Relaxed structures from a DFT study of P on Al's site in MgAl2O4 (Fd-3m)

They can include metastable forms and reference structures, such as a clean host or a free molecule. Learned potentials proposed many of the starting structures, and made any amorphous part.

A periodic cell (Al51Mg26O104P, charge +1, atomic moments summing to 0.8 μB), relaxed in r2SCAN:
182
Lattice="12.1271 4.0424 0 4.0424 0 12.1271 0 -12.1271 4.0424" pbc="T T T"
Mg 9.107 0.999 0.998
O 1.907 -2.139 1.912
O 10.001 -2.131 1.903
O 4.148 0.11 1.924
O 12.235 0.102 1.908
Al 2.018 -4.05 2.026
Al 8.089 -2.021 2.013
Al 6.07 -0.012 2.013
Al 12.123 2.016 2.016
O 3.931 -4.158 2.139
O 6.173 -1.91 2.125
O 7.974 -0.104 2.126
O 10.21 2.128 2.127
Mg 7.077 -5.047 3.025
Mg 3.019 -1.022 3.033
Mg 11.114 -1.012 3.033
O 6.168 -8.202 3.943
O 3.93 -5.96 3.947
O 12.015 -5.954 3.935
O 2.131 -4.157 3.942
O 10.204 -4.153 3.922
O 7.972 -1.908 3.925
O 6.169 -0.102 3.922
O 12.017 2.129 3.929
Al 8.086 -8.084 4.039
Al 10.1 -6.062 4.04
Al 4.04 -4.04 4.045
Al 12.112 -4.042 4.034
Al 6.063 -2.02 4.034
Al 8.086 -0.005 4.04
Al 10.103 2.017 4.039
O 4.148 -10.207 4.147
Al 2.02 -6.066 4.053
O 4.152 -2.127 4.148
O 1.922 0.141 4.14
O 1.926 -7.988 4.187
O 9.992 -7.974 4.154
O 8.185 -6.174 4.153
O 5.955 -3.931 4.151
O 12.242 -2.132 4.15
O 9.992 0.111 4.151
O 8.186 1.911 4.156
Mg 5.079 -7.048 5.046
Mg 9.095 -3.028 5.046
Mg 1.008 -11.121 5.051
Mg 5.088 0.992 5.086
Mg 13.135 1.011 5.053
O 5.935 -10.221 5.95
O 12.187 -3.935 5.924
O 5.954 -2.115 5.944
Al 4.04 -10.154 6.005
O 8.186 -7.969 5.954
O 1.908 -6.192 5.971
O 9.988 -6.175 5.954
O 4.157 -3.924 5.952
O 8.186 0.114 5.951
O 9.992 1.914 5.951
Al 1.935 -8.088 6.086
Al 10.105 -8.085 6.061
Al 8.086 -6.056 6.06
Al 6.07 -4.018 6.055
Al 4.039 -2.015 6.058
Al 12.109 -2.015 6.061
Al 10.102 0.003 6.064
Al 8.09 2.018 6.067
O 2.176 -10.008 6.174
O 12.016 -8.197 6.174
O 6.172 -5.94 6.189
O 7.98 -4.148 6.174
O 2.13 -1.902 6.163
O 10.206 -1.904 6.171
O 3.925 -0.096 6.165
O 12.015 -0.108 6.17
O 4.001 -8.195 6.282
Mg 7.108 -9.139 7.029
Mg 3.024 -5.039 7.066
Mg 11.096 -5.047 7.076
Mg 7.078 -1.011 7.078
O 1.913 -8.262 7.92
O 4.008 -9.872 8.007
P 4.176 -8.186 8.022
O 10.2 -8.207 7.972
O 7.954 -5.964 7.978
O 6.195 -4.101 7.974
O 3.928 -1.9 7.965
O 12.007 -1.903 7.971
O 10.213 -0.101 7.973
Al 1.914 -10.092 8.081
O 5.825 -8.05 8.12
Al 12.108 -8.1 8.086
Al 6.069 -5.961 8.087
Al 8.098 -4.022 8.083
Al 10.105 -2.011 8.088
Al 4.037 0.005 8.085
Al 12.124 0.005 8.083
Al 14.145 2.028 8.08
O 12.176 -6.208 8.192
O 4.219 -6.062 8.202
O 9.991 -3.928 8.2
O 8.201 -2.119 8.198
O 5.952 0.112 8.191
O 14.037 0.117 8.19
O 12.237 1.915 8.195
Mg 9.1 -7.071 9.094
Mg 5.044 -3.01 9.095
Mg 13.112 -3.024 9.102
Mg 9.095 1.011 9.096
O 4.204 -7.995 10.01
O 12.237 -7.98 9.994
O 5.987 -6.207 9.972
O 14.027 -6.162 9.976
O 8.19 -3.931 9.995
O 9.994 -2.129 10
O 4.149 0.109 9.995
O 12.241 0.108 9.995
O 14.042 1.914 9.994
Al 14.142 -8.079 10.103
Al 12.104 -6.069 10.113
Al 4.047 -6.05 10.091
Al 10.1 -4.039 10.114
Al 8.084 -2.02 10.107
Al 6.059 -0.003 10.108
Al 14.154 0.002 10.098
Al 12.132 2.019 10.104
O 6.175 -9.979 10.222
O 7.96 -8.192 10.202
Al 6.081 -8.082 10.189
O 10.203 -5.954 10.225
O 12.005 -4.158 10.221
O 3.945 -4.147 10.217
O 6.173 -1.908 10.22
O 14.275 -1.922 10.195
O 7.973 -0.107 10.217
O 10.218 2.129 10.216
Mg 3.02 -9.104 11.117
Mg 11.116 -9.098 11.117
Mg 7.08 -5.056 11.118
Mg 11.116 -1.009 11.115
Mg 15.158 3.033 11.119
O 7.976 -9.993 12.018
O 6.182 -8.193 12.049
O 14.255 -8.185 12.01
O 3.945 -5.965 11.998
O 12.013 -5.957 12.018
O 10.209 -4.154 12.024
O 7.973 -1.912 12.021
O 6.176 -0.111 12.022
O 14.265 -0.121 12.005
O 12.017 2.128 12.023
Al 6.067 -10.113 12.143
Al 8.097 -8.087 12.143
Al 10.102 -6.062 12.135
Al 4.047 -4.046 12.124
Al 12.122 -4.042 12.125
Al 6.061 -2.027 12.129
Al 14.153 -2.027 12.117
Al 8.083 -0.013 12.115
Al 10.113 2.015 12.113
O 4.154 -10.212 12.235
O 9.995 -7.977 12.238
O 8.191 -6.18 12.244
O 5.956 -3.94 12.238
O 14.04 -3.934 12.23
O 4.152 -2.134 12.236
O 12.241 -2.13 12.229
O 9.987 0.11 12.236
Mg 13.133 -7.076 13.14
Mg 9.09 -3.037 13.142
Mg 5.047 -7.067 13.151
O 5.949 -10.221 14.043
O 8.199 -7.978 14.048
O 9.995 -6.177 14.046
O 12.236 -3.93 14.031
Al 14.145 -4.044 14.143
Al 4.036 -10.109 14.15
Al 10.108 -8.086 14.152
Al 8.084 -6.066 14.156
O 3.934 -8.197 14.261
O 12.015 -8.197 14.263
O 6.175 -5.962 14.271
O 14.256 -5.955 14.256
Mg 7.063 -9.092 15.15

A periodic cell (Al23Mg12O48P), relaxed in r2SCAN with forces of up to 0.20 eV/Å left:
84
Lattice="-8.0847 -4.0424 4.0424 -4.0424 4.0424 8.0847 -4.0424 8.0847 -4.0424" pbc="T T T"
Al -4.016 6.097 -1.987
O -5.938 6.173 -1.915
O -9.968 3.948 -0.118
O -4.157 6.19 -0.084
O -5.965 7.97 -0.106
Al -2.02 2.022 0.001
Al -8.064 4.043 -0.02
Al -6.062 6.064 0
O -3.931 1.908 0.111
O -6.158 4.159 0.108
O -7.968 5.937 0.082
Mg -7.077 1.008 1.012
Mg -11.134 5.023 0.991
Mg -7.068 9.107 1.003
O -3.932 0.108 1.912
O -10.19 1.939 1.94
O -2.134 1.912 1.912
O -7.967 4.138 1.889
O -6.188 5.957 1.916
Al -10.072 0.025 2.048
Al -2.022 0.001 2.024
Al -4.042 2.022 2.021
Al -6.06 4.043 2.018
Al -8.109 6.031 1.982
O -8.241 7.927 2.003
O -5.951 2.132 2.129
O -4.151 3.936 2.13
O -10.023 6.146 2.107
O -8.174 -0.111 2.151
O -12.244 3.951 2.157
Mg -5.054 -1.01 3.033
Mg -5.041 7.063 3.026
Mg -9.074 3.057 3.051
O -8.198 -1.921 3.929
O -9.98 -0.11 3.948
O -4.153 2.134 3.931
O -5.95 3.932 3.932
O -8.239 6.058 3.889
O -10.092 7.934 3.894
Al -8.084 -0.001 4.043
Al -6.063 2.02 4.04
Al -4.038 4.042 4.04
Al -10.141 6.026 4.019
P -8.092 8.078 4.038
O -6.188 0.11 4.135
Al -12.144 4.042 4.06
O -7.969 1.919 4.158
O -10.237 4.136 4.159
O -12.039 5.941 4.158
O -6.027 8.244 4.202
O -7.929 10.126 4.2
Mg -11.113 1.01 5.05
Mg -7.063 5.044 5.062
Mg -11.121 9.109 5.059
O -7.986 0.108 5.942
O -10.208 5.957 5.937
Al -6.091 -0.025 6.028
O -6.168 1.897 5.958
O -12.016 4.159 5.965
O -3.931 4.153 5.95
Al -8.084 2.02 6.064
Al -10.106 4.041 6.066
Al -12.125 6.064 6.064
Al -14.144 8.084 6.061
O -7.934 8.237 6.068
O -9.996 2.131 6.176
O -8.192 3.931 6.175
O -14.039 6.17 6.187
O -5.955 6.186 6.17
O -12.231 7.97 6.157
Mg -9.094 -1.012 7.072
Mg -5.059 3.043 7.066
Mg -9.1 7.063 7.085
O -8.193 2.133 7.973
O -9.996 3.934 7.975
O -12.205 6.193 7.968
Al -10.104 2.02 8.085
Al -8.086 4.042 8.087
Al -14.11 6.093 8.109
O -10.213 0.107 8.194
O -12.013 1.907 8.195
O -6.176 4.153 8.195
O -10.211 1.91 9.993
Al -12.123 2.022 10.106

A periodic cell (Al23Mg12O48P, charge +1, atomic moments summing to 0.8 μB), relaxed in r2SCAN with forces of up to 0.14 eV/Å left:
84
Lattice="-8.0847 -4.0424 4.0424 -4.0424 4.0424 8.0847 -4.0424 8.0847 -4.0424" pbc="T T T"
Al -4.043 6.083 -1.934
O -5.946 6.187 -1.9
O -10.009 3.918 -0.107
O -4.167 6.181 -0.072
O -5.958 7.987 -0.103
Al -2.029 2.028 -0.008
Al -8.068 4.045 -0.01
Al -6.076 6.078 0.022
O -3.935 1.91 0.108
O -6.166 4.175 0.105
O -7.988 5.975 0.139
Mg -7.059 1.001 1.01
Mg -11.122 5.066 1.005
Mg -7.054 9.122 1.008
O -3.931 0.105 1.908
O -10.252 1.942 1.888
O -2.13 1.913 1.904
O -7.979 4.11 1.873
O -6.195 5.956 1.928
Al -2.028 0.013 2.019
Al -4.041 2.017 2.018
Al -6.059 4.03 2.019
Al -8.091 5.985 2.047
O -8.19 -0.099 2.135
O -5.947 2.125 2.129
O -12.239 3.923 2.121
O -4.154 3.926 2.133
O -10.009 6.222 2.13
O -8.196 8.045 2.24
Mg -5.057 -1.013 3.017
Mg -9.092 3.025 3.033
Mg -5.041 7.066 3.03
O -8.205 -1.903 3.926
O -10.007 -0.099 3.916
O -4.153 2.12 3.937
O -5.95 3.923 3.936
O -8.263 5.953 3.874
Al -8.098 0.005 4.03
Al -6.067 2.024 4.031
Al -4.043 4.039 4.041
Al -10.086 5.964 4.035
O -9.872 8.05 3.968
P -8.184 8.218 3.985
O -6.167 0.104 4.146
Al -12.141 4.046 4.06
O -10.257 4.098 4.149
O -11.987 5.975 4.14
O -8.051 9.868 4.078
O -7.977 1.902 4.152
O -6.066 8.261 4.16
Mg -11.116 1.002 5.066
Mg -7.072 5.038 5.058
Mg -11.13 9.133 5.085
O -10.2 5.95 5.931
Al -6.112 0.001 6.006
O -7.976 0.107 5.965
O -6.177 1.892 5.953
O -3.931 4.148 5.958
O -12.022 4.17 5.959
O -7.998 8.248 5.966
Al -8.095 2.025 6.063
Al -10.109 4.025 6.072
Al -12.106 6.074 6.055
O -9.997 2.119 6.18
O -8.195 3.921 6.176
O -14.026 6.176 6.182
O -5.966 6.189 6.16
O -12.229 7.985 6.17
Mg -5.097 3.066 7.031
Mg -9.109 -1.012 7.072
Mg -9.102 7.068 7.079
O -8.188 2.123 7.974
O -9.994 3.924 7.975
O -12.184 6.192 7.964
Al -10.106 2.014 8.088
Al -8.089 4.043 8.082
Al -14.049 6.07 8.087
O -10.217 0.1 8.202
O -12.015 1.905 8.197
O -6.171 4.153 8.193
O -10.219 1.903 9.999
Al -10.106 0 10.102
Al -12.13 2.025 10.101
Al -14.139 4.049 10.09

A periodic cell (Al23Mg12O48P, charge +2), relaxed in HSE06 with forces of up to 0.12 eV/Å left:
84
Lattice="-8.0847 -4.0424 4.0424 -4.0424 4.0424 8.0847 -4.0424 8.0847 -4.0424" pbc="T T T"
Al -4.061 6.085 -2.003
O -5.937 6.171 -1.913
O -10.018 3.919 -0.093
O -4.14 6.147 -0.131
O -5.936 7.972 -0.112
Al -2.02 2.017 0.007
Al -8.088 4.043 0.005
Al -6.061 6.063 -0.001
O -3.926 1.916 0.103
O -6.187 4.155 0.111
O -7.983 5.98 0.131
Mg -7.047 1.003 1.01
Mg -11.101 5.1 1.024
Mg -7.051 9.114 0.997
O -3.922 0.112 1.904
O -10.263 1.86 1.861
O -2.127 1.911 1.909
O -7.99 4.166 1.934
O -6.186 5.957 1.912
Al -10.082 -0.027 2.043
Al -2.024 0.012 2.013
Al -4.04 2.021 2.021
Al -6.056 4.031 2.029
Al -8.061 6.042 2.003
O -8.212 -0.101 2.106
O -5.953 2.131 2.134
O -12.217 3.918 2.107
O -4.159 3.931 2.138
O -9.944 6.226 2.181
O -8.134 8.033 2.315
Mg -5.05 -1.003 3.007
Mg -9.107 2.985 3.018
Mg -5.037 7.055 3.01
O -8.193 -1.888 3.932
O -10.018 -0.1 3.913
O -4.155 2.126 3.939
O -5.962 3.934 3.935
Al -8.083 0 4.042
Al -6.06 2.025 4.035
Al -12.119 4.042 4.036
Al -4.044 4.042 4.046
O -8.136 6.354 3.987
O -9.811 8.033 3.99
P -8.082 8.084 4.044
O -10.19 4.167 4.134
O -11.994 5.98 4.141
Al -10.121 6.043 4.064
O -6.353 8.138 4.092
O -8.029 9.814 4.096
O -6.147 0.101 4.171
O -7.972 1.889 4.152
Mg -11.115 1.003 5.077
Mg -7.051 5.048 5.074
Mg -11.128 9.114 5.074
O -8.031 8.137 5.773
O -12.013 4.155 5.938
O -10.213 5.956 5.939
Al -6.084 0.027 6.041
O -7.954 0.1 5.978
O -6.17 1.898 5.955
O -3.933 4.151 5.964
Al -8.09 2.025 6.065
Al -10.096 4.031 6.068
Al -12.125 6.064 6.063
O -9.992 2.131 6.172
O -8.19 3.934 6.163
O -14.037 6.17 6.187
O -5.952 6.187 6.172
O -12.237 7.972 6.188
Mg -9.118 -1.003 7.074
Mg -5.072 3.037 7.053
Mg -9.115 7.055 7.087
O -8.185 2.126 7.97
O -9.987 3.931 7.966
O -12.256 6.147 7.985
Al -10.104 2.021 8.084
Al -8.079 4.043 8.08
Al -14.128 6.085 8.063
O -10.221 0.111 8.203
O -12.022 1.916 8.199
O -6.161 4.151 8.192
O -10.216 1.911 9.997
Al -10.112 0.011 10.101
Al -12.118 2.017 10.105

A periodic cell (Al23Mg12O48P, charge +1, net moment 1 μB), relaxed in HSE06 with forces of up to 0.14 eV/Å left:
84
Lattice="-8.0847 -4.0424 4.0424 -4.0424 4.0424 8.0847 -4.0424 8.0847 -4.0424" pbc="T T T"
Al -4.035 6.074 -2.036
Al -6.062 8.076 -2.025
O -5.936 6.154 -1.928
O -9.97 3.979 -0.104
O -4.137 6.161 -0.121
O -5.961 7.949 -0.109
Al -2.017 2.014 0.017
Al -8.072 4.041 -0.015
Al -6.048 6.05 -0.02
O -3.929 1.913 0.113
O -6.177 4.142 0.109
O -7.962 5.962 0.102
Mg -7.065 1.015 1.013
Mg -11.12 5.066 1.016
Mg -7.045 9.116 0.995
O -3.927 0.106 1.909
O -10.188 1.875 1.887
O -2.132 1.901 1.919
O -7.972 4.154 1.921
O -6.18 5.941 1.902
Al -4.039 2.014 2.025
Al -6.054 4.025 2.025
Al -8.075 6.02 1.963
O -8.208 -0.104 2.118
Al -10.091 -0.004 2.102
O -5.949 2.125 2.143
O -12.228 3.933 2.138
O -4.155 3.928 2.141
O -9.938 6.165 2.133
O -8.121 7.978 2.247
Mg -5.054 -1.007 3.022
Mg -9.096 3.018 3.034
Mg -5.016 7.027 2.986
O -8.19 -1.903 3.929
O -4.153 2.128 3.944
O -5.954 3.93 3.937
O -10.215 7.903 3.874
O -9.991 -0.111 3.954
Al -8.08 0 4.048
Al -12.137 4.029 4.039
Al -4.04 4.042 4.049
Al -10.211 6.079 4.037
O -8.118 6.303 3.969
P -7.951 7.984 3.985
O -7.965 1.908 4.149
Al -6.058 2.015 4.055
O -10.201 4.18 4.138
O -6.307 8.117 4.076
O -6.153 0.097 4.184
O -12.08 5.916 4.153
O -7.91 10.089 4.163
Mg -11.141 9.104 5.048
Mg -11.115 1.003 5.068
Mg -7.038 5.034 5.089
O -8.017 0.11 5.927
O -12.018 4.148 5.949
O -10.232 5.967 5.936
O -6.174 1.898 5.969
O -3.931 4.16 5.956
O -7.925 8.173 5.952
Al -6.142 -0.001 6.088
Al -8.097 2.026 6.06
Al -10.105 4.054 6.059
Al -12.146 6.059 6.063
O -10.002 2.149 6.166
O -8.198 3.941 6.164
O -14.047 6.182 6.192
O -5.948 6.187 6.179
O -12.24 7.969 6.178
Mg -9.11 -1 7.077
Mg -5.054 3.039 7.074
Mg -9.099 7.062 7.071
O -8.206 2.145 7.965
O -9.998 3.947 7.964
O -12.262 6.156 7.979
Al -10.108 2.035 8.081
Al -8.088 4.047 8.084
Al -14.149 6.162 8.088
O -10.22 0.12 8.198
O -12.02 1.915 8.198
O -6.174 4.155 8.193
O -10.219 1.923 9.991
Al -10.104 0.021 10.1
Al -12.122 2.02 10.107

A periodic cell (Al23Mg12O48P), relaxed in HSE06 with forces of up to 0.21 eV/Å left:
84
Lattice="-8.0847 -4.0424 4.0424 -4.0424 4.0424 8.0847 -4.0424 8.0847 -4.0424" pbc="T T T"
Al -4.023 6.066 -1.899
O -5.95 6.185 -1.894
O -10.001 3.923 -0.133
O -5.989 8.005 -0.108
Al -2.027 2.03 -0.009
Al -8.058 4.061 -0.043
Al -6.082 6.09 0.024
O -4.199 6.243 -0.023
O -3.938 1.901 0.109
O -6.162 4.197 0.098
O -7.997 5.978 0.12
Mg -7.113 1.002 0.995
Mg -11.133 5.027 0.995
Mg -7.069 9.141 1.008
O -7.97 4.093 1.823
O -3.942 0.101 1.9
O -2.144 1.904 1.905
O -10.227 2.02 1.901
O -6.22 5.968 1.933
Al -10.106 0.037 2.021
Al -2.035 0.002 2.014
Al -4.054 2.016 2.009
Al -6.067 4.037 2.002
Al -8.12 5.96 2.022
O -5.96 2.124 2.113
O -12.261 3.922 2.126
O -4.161 3.93 2.117
O -10.042 6.212 2.088
O -8.163 -0.113 2.179
O -8.241 8.042 2.183
Mg -5.074 -1.008 3.012
Mg -5.046 7.082 3.035
Mg -9.074 3.09 3.053
O -8.328 5.772 3.8
O -8.201 -1.933 3.928
O -4.165 2.13 3.924
O -5.957 3.93 3.92
O -9.94 8.044 3.89
P -8.21 8.189 3.918
O -9.951 -0.112 3.964
Al -8.092 -0.002 4.036
Al -6.079 2.036 4.02
Al -4.053 4.046 4.026
Al -10.106 5.958 4.008
O -6.174 0.119 4.14
O -7.979 1.92 4.149
Al -12.17 4.06 4.07
O -12.007 5.978 4.131
O -8.061 9.867 4.066
O -10.305 4.092 4.158
O -5.841 8.32 4.235
Mg -11.133 1.002 5.016
Mg -7.085 5.063 5.043
Mg -11.119 9.142 5.059
O -6.192 1.912 5.936
O -3.939 4.147 5.943
O -10.195 5.968 5.908
Al -6.132 0.004 5.994
O -7.987 0.12 5.954
Al -8.108 2.035 6.049
O -12.03 4.197 5.965
Al -12.104 6.09 6.046
Al -10.126 4.036 6.061
O -12.235 8.005 6.138
O -10.014 2.124 6.169
O -8.208 3.93 6.172
O -14.022 6.184 6.177
O -5.961 6.189 6.167
O -7.895 8.318 6.28
Mg -5.097 3.061 7.031
Mg -9.116 -1.008 7.054
Mg -9.093 7.082 7.082
O -12.15 6.244 7.929
O -8.204 2.13 7.963
O -10.01 3.93 7.967
Al -10.119 2.016 8.074
Al -8.101 4.046 8.075
Al -14.025 6.066 8.105
O -10.228 0.101 8.186
O -12.019 1.9 8.19
O -6.185 4.147 8.189
O -10.223 1.904 9.984
Al -10.114 0.001 10.093
Al -12.137 2.03 10.101

A periodic cell (Al23Mg12O48P, charge +2), relaxed in DD-RSH-CAM with forces of up to 0.16 eV/Å left:
84
Lattice="-8.0847 -4.0424 4.0424 -4.0424 4.0424 8.0847 -4.0424 8.0847 -4.0424" pbc="T T T"
Al -4.063 6.084 -2.003
O -5.933 6.175 -1.909
O -10.013 3.914 -0.096
O -4.143 6.151 -0.136
O -5.933 7.968 -0.115
Al -2.022 2.017 0.007
Al -8.087 4.043 0.004
Al -6.061 6.063 -0.001
O -3.923 1.912 0.106
O -6.19 4.158 0.115
O -7.98 5.977 0.136
Mg -7.049 1.003 1.01
Mg -11.102 5.098 1.023
Mg -7.048 9.119 0.998
O -3.919 0.115 1.901
O -10.269 1.854 1.855
O -2.131 1.908 1.905
O -7.986 4.171 1.93
O -6.19 5.952 1.908
Al -10.083 -0.029 2.043
Al -2.025 0.013 2.012
Al -4.04 2.021 2.021
Al -6.055 4.03 2.03
Al -8.059 6.042 2.003
O -8.217 -0.104 2.109
O -5.95 2.134 2.137
O -12.221 3.913 2.112
O -4.161 3.928 2.141
O -9.938 6.232 2.186
O -8.134 8.033 2.329
Mg -5.051 -1.003 3.008
Mg -9.106 2.987 3.019
Mg -5.038 7.051 3.007
O -8.197 -1.884 3.928
O -10.015 -0.104 3.908
O -4.157 2.13 3.936
O -5.958 3.931 3.932
Al -8.083 0 4.042
Al -6.059 2.026 4.035
Al -12.121 4.042 4.038
Al -4.043 4.042 4.045
O -8.136 6.368 3.987
O -9.797 8.034 3.989
P -8.082 8.083 4.045
O -10.195 4.172 4.138
O -11.988 5.977 4.145
Al -10.121 6.043 4.066
O -6.368 8.138 4.092
O -8.029 9.799 4.096
O -6.15 0.104 4.176
O -7.969 1.884 4.156
Mg -11.114 1.003 5.076
Mg -7.048 5.048 5.077
Mg -11.127 9.118 5.077
O -8.031 8.137 5.759
O -12.01 4.159 5.935
O -10.217 5.952 5.935
Al -6.084 0.029 6.041
O -7.949 0.104 5.975
O -6.174 1.894 5.951
O -3.93 4.154 5.96
Al -8.09 2.025 6.066
Al -10.095 4.03 6.07
Al -12.125 6.064 6.063
O -9.988 2.134 6.175
O -8.192 3.931 6.167
O -14.033 6.175 6.192
O -5.949 6.191 6.176
O -12.241 7.969 6.191
Mg -5.075 3.038 7.05
Mg -9.117 -1.003 7.074
Mg -9.118 7.05 7.087
O -8.189 2.13 7.968
O -9.984 3.927 7.964
O -12.261 6.15 7.982
Al -10.104 2.021 8.084
Al -8.08 4.043 8.081
Al -14.128 6.085 8.062
O -10.224 0.115 8.206
O -12.019 1.912 8.201
O -6.165 4.154 8.195
O -10.219 1.908 9.994
Al -10.113 0.012 10.1
Al -12.118 2.017 10.103

A periodic cell (Al23Mg12O48P, charge +1, net moment 1 μB), relaxed in DD-RSH-CAM with forces of up to 0.11 eV/Å left:
84
Lattice="-8.0847 -4.0424 4.0424 -4.0424 4.0424 8.0847 -4.0424 8.0847 -4.0424" pbc="T T T"
Al -4.035 6.068 -2.055
O -5.932 6.16 -1.927
O -9.96 3.985 -0.109
O -4.142 6.159 -0.132
O -5.962 7.94 -0.111
Al -2.017 2.012 0.021
Al -8.068 4.043 -0.023
Al -6.048 6.046 -0.026
O -3.927 1.913 0.115
O -6.179 4.141 0.105
O -7.957 5.959 0.103
Mg -7.072 1.017 1.014
Mg -11.119 5.063 1.016
Mg -7.036 9.12 1.003
O -3.929 0.111 1.906
O -10.18 1.869 1.885
O -2.139 1.9 1.916
O -7.962 4.151 1.916
O -6.183 5.927 1.894
Al -2.024 -0.007 2.018
Al -4.041 2.013 2.026
Al -6.051 4.019 2.023
Al -8.074 6.004 1.954
O -8.208 -0.109 2.13
Al -10.086 -0.001 2.113
O -5.947 2.125 2.149
O -12.236 3.93 2.143
O -4.157 3.925 2.146
O -9.93 6.167 2.136
O -8.096 7.964 2.279
Mg -5.057 -1.004 3.026
Mg -9.095 3.023 3.038
Mg -5.015 7.016 2.976
O -8.193 -1.898 3.935
O -4.156 2.128 3.945
O -5.949 3.926 3.936
O -10.256 7.886 3.862
O -9.988 -0.113 3.953
Al -12.142 4.023 4.035
Al -10.236 6.084 4.037
O -8.094 6.316 3.973
P -7.902 7.944 3.961
Al -8.082 0.001 4.052
Al -6.059 2.014 4.059
Al -4.04 4.041 4.051
O -10.211 4.192 4.141
O -6.303 8.105 4.065
O -6.157 0.101 4.201
O -7.962 1.906 4.154
O -12.089 5.905 4.153
O -7.885 10.124 4.172
Mg -11.139 9.102 5.039
Mg -11.117 1.004 5.067
Mg -7.025 5.033 5.101
O -8.023 0.115 5.921
O -12.021 4.15 5.944
O -10.243 5.961 5.928
O -7.902 8.166 5.938
O -6.184 1.892 5.971
O -3.928 4.168 5.953
Al -6.163 0 6.103
Al -8.103 2.032 6.06
Al -10.11 4.056 6.057
Al -12.15 6.061 6.064
O -10.004 2.154 6.168
O -8.206 3.943 6.167
O -14.042 6.197 6.197
O -5.939 6.192 6.192
O -12.246 7.972 6.178
Mg -9.116 -0.998 7.079
Mg -5.05 3.034 7.079
Mg -9.095 7.061 7.057
O -8.216 2.152 7.96
O -10 3.946 7.961
O -12.265 6.165 7.973
Al -10.112 2.039 8.08
Al -8.092 4.049 8.085
Al -14.148 6.182 8.09
O -10.225 0.127 8.201
O -12.02 1.913 8.203
O -6.181 4.159 8.198
O -10.223 1.925 9.986
Al -10.103 0.029 10.096
Al -12.122 2.022 10.113

A periodic cell (Al23Mg12O48P), relaxed in DD-RSH-CAM with forces of up to 0.22 eV/Å left:
84
Lattice="-8.0847 -4.0424 4.0424 -4.0424 4.0424 8.0847 -4.0424 8.0847 -4.0424" pbc="T T T"
Al -4.021 6.066 -1.865
O -5.948 6.19 -1.878
O -3.834 4.298 -1.76
O -9.991 3.918 -0.139
O -5.984 8.005 -0.103
Al -2.025 2.03 -0.01
Al -8.048 4.058 -0.043
Al -6.083 6.092 0.036
O -4.206 6.253 -0.007
O -3.933 1.895 0.114
O -6.16 4.204 0.104
O -7.994 5.973 0.131
Mg -7.11 0.998 0.996
Mg -11.135 5.02 0.993
Mg -7.061 9.156 1.005
O -7.964 4.082 1.814
O -3.938 0.102 1.9
O -2.146 1.898 1.904
O -10.239 2.029 1.889
O -6.227 5.965 1.938
Al -10.111 0.034 2.017
Al -2.034 0.001 2.018
Al -4.052 2.014 2.009
Al -6.064 4.034 2.001
Al -8.122 5.929 2.025
O -5.953 2.127 2.117
O -12.267 3.918 2.136
O -4.164 3.924 2.123
O -10.041 6.218 2.088
O -8.159 -0.119 2.185
O -8.259 8.063 2.181
Mg -5.074 -1.01 3.014
Mg -9.079 3.087 3.049
Mg -5.044 7.091 3.048
O -8.347 5.73 3.781
O -8.203 -1.936 3.925
O -4.169 2.134 3.919
O -5.951 3.924 3.913
O -9.943 8.064 3.871
P -8.268 8.241 3.86
O -9.944 -0.119 3.967
Al -8.1 -0.003 4.028
Al -6.083 2.037 4.015
Al -4.051 4.047 4.027
Al -10.103 5.927 4.006
O -8.088 9.86 4.038
O -6.183 0.122 4.139
O -7.98 1.917 4.148
Al -12.171 4.057 4.08
O -11.997 5.973 4.133
O -10.313 4.081 4.164
Mg -11.132 0.998 5.019
Mg -7.096 5.061 5.032
Mg -11.122 9.156 5.067
O -7.988 0.122 5.945
O -6.206 1.909 5.921
O -3.934 4.149 5.939
O -10.19 5.965 5.901
Al -6.15 0.003 5.978
Al -8.113 2.036 6.045
O -12.024 4.203 5.967
Al -12.092 6.092 6.045
Al -10.127 4.034 6.065
O -12.231 8.005 6.143
O -10.01 2.127 6.175
O -8.214 3.924 6.177
O -14.005 6.19 6.18
O -5.959 6.185 6.168
Mg -5.116 3.072 7.012
Mg -9.114 -1.011 7.054
Mg -9.08 7.091 7.084
O -12.134 6.254 7.922
O -8.208 2.134 7.959
O -10.006 3.924 7.965
Al -10.119 2.013 8.076
Al -8.101 4.046 8.077
Al -13.992 6.066 8.106
O -10.227 0.101 8.19
O -12.013 1.895 8.195
O -6.189 4.149 8.194
O -13.883 4.299 8.295
O -10.224 1.897 9.982
Al -10.11 0.001 10.094
Al -12.138 2.03 10.103
